Calculated properties

When Al₄GaP₃As₂ [#8] is calculated with GFN1-xTB (tight binding), the arithmetic mean of the Voigt and Reuss shear moduli is 34.72 GPa, the polycrystalline Young's modulus (Hill) is 88.86 GPa, the ν_VRH is 0.280, the theoretical Vickers hardness (Hv, empirical model) is 5.243 GPa, the longitudinal wave velocity of the polycrystalline aggregate is 5.948 km/s and the shear sound speed (polycrystalline) is 3.290 km/s.

When Cr4VSe8 [P-3m1] is calculated with SevenNet-l3i5 (machine-learned potential), the arithmetic mean of the Voigt and Reuss shear moduli is 26.58 GPa, the polycrystalline Young's modulus (Hill) is 66.67 GPa, the C11 is 87.56 GPa, the C12 is 32.09 GPa, the C13 is 29.18 GPa and the C33 is 59.08 GPa.

We ran PET-OMat-S (machine-learned potential) on ZrIrAs [#215] and found that its arithmetic mean of the Voigt and Reuss shear moduli is 50.23 GPa, its polycrystalline Young's modulus (Hill) is 134.0 GPa, its highest phonon frequency at q = 0 for the cell used in the calculation is 276.4 cm⁻¹, its total energy with respect to the F4̄3m-ordered phase is 322.0 meV/atom, its ν_VRH is 0.334 and its longitudinal wave velocity of the polycrystalline aggregate is 4.545 km/s.

When Cu₂In₂SnSb [#160] (keeping the Au₂In₂SnSb lattice) is calculated with r²SCAN, the arithmetic mean of the Voigt and Reuss shear moduli is 13.11 GPa, the polycrystalline Young's modulus (Hill) is 34.80 GPa, the C11 is 55.02 GPa, the C12 is 21.85 GPa, the C13 is 24.74 GPa and the C33 is 49.05 GPa.

We ran MACE-MPA-0 (machine-learned potential) on Mn₃Co₃Ni [#107] (remark: not the ground state) and found that its arithmetic mean of the Voigt and Reuss shear moduli is 82.63 GPa, its polycrystalline Young's modulus (Hill) is 194.7 GPa, its ν_VRH is 0.178, its longitudinal wave velocity of the polycrystalline aggregate is 4.949 km/s, its shear sound speed (polycrystalline) is 3.097 km/s and its Debye temperature ΘD from the average sound velocity is 456.3 K.

When In₆AsSb₅ [#25] is calculated with GGA-PBEsol, the arithmetic mean of the Voigt and Reuss shear moduli is 20.84 GPa, the polycrystalline Young's modulus (Hill) is 54.07 GPa, the ν_VRH is 0.297, the theoretical Vickers hardness (Hv, empirical model) is 3.147 GPa, the longitudinal wave velocity of the polycrystalline aggregate is 3.572 km/s and the shear sound speed (polycrystalline) is 1.919 km/s.

We ran MACE-MPA-0 (machine-learned potential) on Ba₂NiCu₃Si₂ [#156] and found that its arithmetic mean of the Voigt and Reuss shear moduli is 24.63 GPa, its polycrystalline Young's modulus (Hill) is 63.96 GPa, its C11 is 146.3 GPa, its C12 is 51.73 GPa, its C13 is 14.20 GPa and its C33 is 69.46 GPa.

When Pd₃AuIn₅Sn₃ [#8] is calculated with SevenNet-0 (machine-learned potential), the arithmetic mean of the Voigt and Reuss shear moduli is 12.41 GPa, the polycrystalline Young's modulus (Hill) is 34.99 GPa, the ν_VRH is 0.410, the longitudinal wave velocity of the polycrystalline aggregate is 3.078 km/s, the shear sound speed (polycrystalline) is 1.204 km/s and the Debye temperature ΘD from the average sound velocity is 142.1 K.

We ran PET-OMat-S (machine-learned potential) on Sc₂Rh₄ZnSn [#166] and found that its arithmetic mean of the Voigt and Reuss shear moduli is 69.66 GPa, its polycrystalline Young's modulus (Hill) is 181.2 GPa, its C11 is 252.7 GPa, its C12 is 105.6 GPa, its C13 is 96.52 GPa and its C33 is 259.8 GPa.

We ran GGA-PBEsol on RuIn₃ [#136] and found that its arithmetic mean of the Voigt and Reuss shear moduli is 53.79 GPa, its polycrystalline Young's modulus (Hill) is 136.1 GPa, its C11 is 168.2 GPa, its C12 is 64.26 GPa and its C13 is 72.23 GPa.

We ran SevenNet-0 (machine-learned potential) on KHF₂ [#166] and found that its arithmetic mean of the Voigt and Reuss shear moduli is 3.84 GPa, its polycrystalline Young's modulus (Hill) is 10.77 GPa, its C11 is 22.32 GPa, its C12 is 11.41 GPa, its C13 is 17.04 GPa and its C33 is 41.00 GPa.

We ran PET-OMAD-S (machine-learned potential) on Al₄NP₂As [#6] and found that its arithmetic mean of the Voigt and Reuss shear moduli is 48.21 GPa, its polycrystalline Young's modulus (Hill) is 123.2 GPa, its ν_VRH is 0.278, its theoretical Vickers hardness (Hv, empirical model) is 7.280 GPa, its longitudinal wave velocity of the polycrystalline aggregate is 7.235 km/s and its shear sound speed (polycrystalline) is 4.011 km/s.

When B2 TiCo [Pm-3m] is calculated with SevenNet-0 (machine-learned potential), the arithmetic mean of the Voigt and Reuss shear moduli is 32.15 GPa, the polycrystalline Young's modulus (Hill) is 90.73 GPa, the C11 is 191.1 GPa, the C12 is 160.1 GPa, the C44 is 52.18 GPa and the ν_VRH is 0.411. Measurements on it find a shear modulus of 54 GPa, a Young's modulus of 143 GPa, a C11 of 203 GPa (rectangular parallelepiped resonance), a C12 of 129 GPa (rectangular parallelepiped resonance) and a C44 of 68 GPa (rectangular parallelepiped resonance).

We ran PET-OMat-S+D3(BJ) (machine-learned potential) on Tl₂GaAl₂N₅ [#119] and found that its arithmetic mean of the Voigt and Reuss shear moduli is 58.24 GPa, its polycrystalline Young's modulus (Hill) is 154.5 GPa, its C11 is 262.8 GPa, its C12 is 57.46 GPa, its C13 is 123.0 GPa and its C33 is 201.6 GPa.

We ran PET-OMat-S (machine-learned potential) on HfZr₃Pb₂As₂ [#164] (P3̄m1-ordered, unlike-pair fraction 17%) and found that its arithmetic mean of the Voigt and Reuss shear moduli is 29.81 GPa, its polycrystalline Young's modulus (Hill) is 80.70 GPa, its highest phonon frequency at q = 0 for the cell used in the calculation is 255.7 cm⁻¹, its total energy with respect to the P3m1-ordered phase is 0.183 meV/atom, its ν_VRH is 0.354 and its longitudinal wave velocity of the polycrystalline aggregate is 3.785 km/s.

We ran EAM (force field) on Ag₅Cu₂Au [#1] and found that its arithmetic mean of the Voigt and Reuss shear moduli is 34.92 GPa, its polycrystalline Young's modulus (Hill) is 95.22 GPa, its highest phonon frequency at q = 0 for the cell used in the calculation is 194.3 cm⁻¹, its total energy with respect to the Pmm2-ordered phase is 2.020 meV/atom, its ν_VRH is 0.363 and its longitudinal wave velocity of the polycrystalline aggregate is 3.805 km/s.

When V₂MoSi [#40] is calculated with SevenNet-0 (machine-learned potential), the arithmetic mean of the Voigt and Reuss shear moduli is 60.31 GPa, the polycrystalline Young's modulus (Hill) is 165.4 GPa, the ν_VRH is 0.371, the longitudinal wave velocity of the polycrystalline aggregate is 6.550 km/s, the shear sound speed (polycrystalline) is 2.964 km/s and the Debye temperature ΘD from the average sound velocity is 416.2 K.

We ran vdW-DF2 on ZrSe₂ [#166] (keeping the SnSe₂ lattice) and found that its arithmetic mean of the Voigt and Reuss shear moduli is 12.64 GPa, its polycrystalline Young's modulus (Hill) is 31.76 GPa, its C11 is 78.41 GPa, its C12 is 13.29 GPa and its C13 is 5.98 GPa.

When RbCaClBr2 [Cmcm] (on the lattice of KCaClBr2) is calculated with GGA-PBEsol, the arithmetic mean of the Voigt and Reuss shear moduli is 12.07 GPa, the polycrystalline Young's modulus (Hill) is 31.75 GPa, the ν_VRH is 0.315, the longitudinal wave velocity of the polycrystalline aggregate is 3.526 km/s and the shear sound speed (polycrystalline) is 1.833 km/s.

When ScTi₃Bi₂P₂ [#187] (P3m1-ordered, unlike-pair fraction 28%) is calculated with PET-OMAD-S (machine-learned potential), the arithmetic mean of the Voigt and Reuss shear moduli is 47.92 GPa, the polycrystalline Young's modulus (Hill) is 123.6 GPa, the highest phonon frequency at q = 0 for the cell used in the calculation is 406.9 cm⁻¹, the ν_VRH is 0.289, the longitudinal wave velocity of the polycrystalline aggregate is 4.707 km/s and the shear sound speed (polycrystalline) is 2.562 km/s.

We ran PET-OMat-S (machine-learned potential) on Mg₂Zn₅S₅Se₂ [#160] and found that its arithmetic mean of the Voigt and Reuss shear moduli is 26.22 GPa, its polycrystalline Young's modulus (Hill) is 68.67 GPa, its C11 is 102.8 GPa, its C12 is 41.61 GPa, its C13 is 35.13 GPa and its C33 is 110.9 GPa.

We ran BEEF-vdW on HfMnRhGe [F-43m] and found that its arithmetic mean of the Voigt and Reuss shear moduli is 80.89 GPa, its polycrystalline Young's modulus (Hill) is 211.9 GPa, its C11 is 306.3 GPa, its C12 is 125.5 GPa, its C44 is 75.09 GPa and its ν_VRH is 0.310.

When Pd₃Fe₇ [#12] is calculated with PET-OMat-S (machine-learned potential), the arithmetic mean of the Voigt and Reuss shear moduli is 37.78 GPa, the polycrystalline Young's modulus (Hill) is 103.1 GPa, the ν_VRH is 0.364, the longitudinal wave velocity of the polycrystalline aggregate is 4.435 km/s, the shear sound speed (polycrystalline) is 2.049 km/s and the Debye temperature ΘD from the average sound velocity is 291.5 K. In the lab, Pd3Fe7 (alloy, Fm-3m) shows a Young's modulus of 72 GPa (295 K, vibrating reed).

When BaMgSn2O6 [R3] is calculated with MACE-MPA-0 (machine-learned potential), the arithmetic mean of the Voigt and Reuss shear moduli is 50.48 GPa, the polycrystalline Young's modulus (Hill) is 131.4 GPa, the C11 is 234.8 GPa, the C12 is 95.18 GPa, the C13 is 53.27 GPa and the C33 is 156.6 GPa.